Calculated properties

At the r2SCAN level, Sc$_{3}$IrAu$_{2}$ [P4/mmm] shows an unscreened Drude plasma frequency ħω_p of 5.20 eV, a smallest eigenvalue of the unscreened plasma frequency tensor of 4.08 eV, a lowest plasmon excitation energy of 12.36 eV, a plasmonic quality factor −ε$_{1}$/ε$_{2}$ at 633 nm of 0.59, a solar absorptance α$_{s}$ (opaque) of 40 % and a visible light transmittance of a 10 nm film of 54 %. According to r2SCAN, MgCrRh2 [P4/mmm] has a ΔE$_{f}$ of -0.33 eV atom⁻¹. At the r2SCAN+rVV10 level, Sn-119 Moessbauer spectrometry of Tl$_{2}$Sn$_{2}$S$_{3}$ [C2/c] shows a Sn IS vs. CaSnO$_{3}$ or SnO$_{2}$ of 3.02 mm/s, a quadrupolar splitting for Sn of 1.66 mm/s, an electric field gradient (EFG) V$_{zz}$ at tin nuclei of -18.8 ×10²¹ V/m² and an EFG asymmetry (Sn) of 0.63. At the r2SCAN level, Li$_{2}$PdF$_{6}$ [P4$_{2}$/mnm] shows an electric field gradient (EFG) V$_{zz}$ at lithium nuclei of 0.033 ×10²¹ V/m², an EFG asymmetry (Li) of 0.32, a Li quadrupolar coupling constant C$_{Q}$ (absolute value) of 0.032 MHz and a highest nuclear quadrupole resonance frequency of lithium of 0.016 MHz. At the r2SCAN level, Mo$_{6}$Fe$_{11}$C$_{5}$ [C2/m] shows a nearest-neighbour Fe–C distance of 1.95 angstrom, a nearest-neighbour Mo–C distance of 2.09 angstrom and a Fe–Fe nearest-neighbor distance of 2.44 angstrom. At the r2SCAN level, Mg$_{2}$Ru$_{5}$GaSi$_{2}$ [P4/mbm] shows a magnetic moment of 0.21 μB/atom. At the r2SCAN level, Ta$_{3}$Ru$_{5}$B$_{2}$ [P4/mbm] shows a reflectance at 450 nm of 57 %, a reflectance at 550 nm of 55 %, a reflectance at 633 nm of 54 % and a reflectance at 650 nm of 53 %. At the r2SCAN level, PbCeV2O8 [I-4m2, tetragonal] shows a 4f-projected electron count per Ce site in the occupied bands of 0.9, a normalized first moment of the occupied Ce 4f projected density of states about the VBM of -2.22 eV, a 3d-projected electron count per V site in the occupied bands of 2.9, a normalized first moment of the occupied V 3d projected density of states about the VBM of -3.89 eV, a 2p-projected electron count per O site in the occupied bands of 4.7 and a normalized first moment of the occupied O 2p projected density of states about the VBM of -2.92 eV. According to r2SCAN, PdAuSb [I4mm] has a DOS(E$_{F}$) (with SOC) of 0.34 per eV per atom. According to r2SCAN+rVV10, NbI2Br2 [Immm] has a 4d-projected electron count per Nb site in the occupied bands of 3.9, a 5p-projected electron count per I site in the occupied bands of 5.1, a normalized first moment of the occupied I 5p projected density of states about the VBM of -2.24 eV, a 4p-projected electron count per Br site in the occupied bands of 5.3 and a normalized first moment of the occupied Br 4p projected density of states about the VBM of -2.41 eV. At the r2SCAN+rVV10 level, C$_{14}$H$_{12}$Co$_{3}$N$_{2}$O$_{12}$ [P$\bar{1}$] shows a magnetic moment of 0.07 μB/atom. According to r2SCAN+rVV10, Tl$_{2}$PbBr$_{4}$ [Pbam] has an average volume per atom of 35.6 Å³ per atom. According to r2SCAN, CaU3P4 [Cmmm] has an average volume per atom of 23.6 Å³ per atom. According to r2SCAN, YRh$_{2}$Ga [P4/mmm] has a 4d-projected electron count per Y site in the occupied bands of 2.1, an occupied Y 4d band center relative to the Fermi level of -3.21 eV, a 4d-projected electron count per Rh site in the occupied bands of 8.4, an occupied Rh 4d band center relative to the Fermi level of -2.57 eV, a 4s-projected electron count per Ga site in the occupied bands of 1.1 and an occupied Ga 4s band center relative to the Fermi level of -7.25 eV. According to r2SCAN, V5Mo [P-3m1] has an electric field gradient (EFG) V$_{zz}$ at molybdenum nuclei of -4.20 ×10²¹ V/m², an EFG asymmetry (Mo) of 0.00, a Mo quadrupolar coupling constant C$_{Q}$ (absolute value) of 2.23 MHz and a highest nuclear quadrupole resonance frequency of molybdenum of 0.669 MHz. According to r2SCAN+rVV10, Pr$_{2}$(C$_{2}$O$_{4}$)$_{3}$·6H$_{2}$O [P$\bar{1}$] has an average volume per atom of 10.2 Å³ per atom. Experimentally, it has a volume of 10.44 Å³/atom (273 K, diffraction). According to r2SCAN+U, Li$_{3}$FeSiO$_{5}$ [Pna2$_{1}$] has an average volume of lithium atoms by Bader partitioning of 3.1 Å³, an average volume of iron atoms by Bader partitioning of 9.2 Å³, an average volume of silicon atoms by Bader partitioning of 2.8 Å³ and an average volume of oxygen atoms by Bader partitioning of 16.3 Å³. At the r2SCAN+rVV10 level, Cs2RbK3Br6 [C2/m, monoclinic] shows a 5p-projected electron count per Cs site in the occupied bands of 6.0, a normalized first moment of the occupied Cs 5p projected density of states about the VBM of -6.31 eV, a 4p-projected electron count per Rb site in the occupied bands of 6.0, a normalized first moment of the occupied Rb 4p projected density of states about the VBM of -8.89 eV, a 3p-projected electron count per K site in the occupied bands of 6.0 and a normalized first moment of the occupied K 3p projected density of states about the VBM of -11.44 eV. According to r2SCAN+U, KNa2BaFeTi3Si4O18 [P1] has a 3p-projected electron count per K site in the occupied bands of 6.0, a normalized first moment of the occupied K 3p projected density of states about the VBM of -11.32 eV, a 5p-projected electron count per Ba site in the occupied bands of 5.9, a normalized first moment of the occupied Ba 5p projected density of states about the VBM of -10.72 eV, a 3d-projected electron count per Fe site in the occupied bands of 5.6 and a normalized first moment of the occupied Fe 3d projected density of states about the VBM of -5.43 eV. At the r2SCAN level, TbDyO$_{2}$(CN$_{2}$) [P3m1] (remark: 4f levels left out) shows a calculated direct band gap of 4.33 eV. According to r2SCAN, K2ReF6 [P42/mnm] has a nearest-neighbour Re–F distance of 1.96 angstrom and a nearest-neighbour K–F distance of 2.58 angstrom. According to r2SCAN+rVV10, NbPdSe$_{5}$ [Cmcm] has an electric field gradient (EFG) V$_{zz}$ at niobium nuclei of -3.49 ×10²¹ V/m², an EFG asymmetry (Nb) of 0.39, a Nb quadrupolar coupling constant C$_{Q}$ (absolute value) of 27.0 MHz and a highest nuclear quadrupole resonance frequency of niobium of 4.45 MHz. At the r2SCAN shifted to the HSE06 gap + SOC level, AgPbScF$_{6}$ [P$\bar{3}$1c] shows a refractive index in the long-wavelength limit of 1.62, an ion-clamped dielectric constant of 2.62, a n(589 nm) of 1.64, a Δn (long-wavelength limit) of 0.015, a 589 nm birefringence of 0.015 and a reciprocal dispersive power of 44. According to r2SCAN, Zn$_{2}$Ga$_{2}$Sn [I4/mmm] has a 5s-projected electron count per Sn site in the occupied bands of 1.8, an occupied Sn 5s band center relative to the Fermi level of -6.56 eV, a 5p-projected electron count per Sn site in the occupied bands of 2.6 and an occupied Sn 5p band center relative to the Fermi level of -3.15 eV. According to r2SCAN, Mg$_{3}$MoO$_{6}$ [R$\bar{3}$] has a modulus of elasticity in shear of 71.7 GPa, a tensile modulus of 185 GPa, a Poisson's ratio (μ) of 0.29, a D$_{calc}$ of 4.07 g/cm3, a bulk modulus under hydrostatic loading of 145 GPa and an A^U of 0.55. At the r2SCAN level, TaNb$_{2}$O$_{7}$F [Cmmm] shows a CBM effective mass of 0.66 m_e. At the r2SCAN level, LaCu2Al4Si [P4/nmm] shows an optical dielectric constant (real part, 633 nm) of 3.9 and an Im(ε) at 633 nm of 20. At the r2SCAN+rVV10 level, Ag$_{2}$MgAlTe$_{4}$ [I$\bar{4}$] shows a 4d-projected electron count per Ag site in the occupied bands of 9.9, an occupied Ag 4d band center relative to the Fermi level of -3.72 eV, a 3p-projected electron count per Al site in the occupied bands of 1.8, a 5s-projected electron count per Te site in the occupied bands of 1.8, an occupied Te 5s band center relative to the Fermi level of -10.82 eV and a 5p-projected electron count per Te site in the occupied bands of 4.7. At the r2SCAN level, UPt$_{2}$Si$_{2}$ [P4/nmm] shows a g(E$_{F}$) of 0.48 per eV per atom. At the r2SCAN level, Ni$_{12}$GeSb$_{3}$ [P4/mmm] shows an ε$_{2}$^inter(3 eV) of 9.1 and an ε$_{2}$^inter(5 eV) of 8.6. At the r2SCAN level, YMn6Ge6 [P6/mmm, hexagonal] shows a 11 component of the elastic stiffness tensor in Voigt notation of 262 GPa, a 12 component of the elastic stiffness tensor in Voigt notation of 63.6 GPa, a 13 component of the elastic stiffness tensor in Voigt notation of 56.1 GPa, a 33 component of the elastic stiffness tensor in Voigt notation of 317 GPa and a 44 component of the elastic stiffness tensor in Voigt notation of 82.9 GPa. At the r2SCAN level, Cu$_{6}$ZnAl$_{2}$ [C2/c] shows a g(E$_{F}$) of 0.22 per eV per atom.